Calculated properties

Pt2InAs (#31)
functional: MACE-MPA-0 (machine-learned potential)
K0: 133 GPa

Nb2OSi (#5)
functional: GGA-PBEsol
K0: 207 GPa

MgO (F-43m)
functional: GGA-PBE
K0: 114 GPa
observed: MgO (Fm-3m): bulk modulus 163.1 GPa (experimental value quoted from Sinogeikin and Bass)

WMoN2 (P63/mmc)
functional: PET-OMAD-S (machine-learned potential)
K0: 362 GPa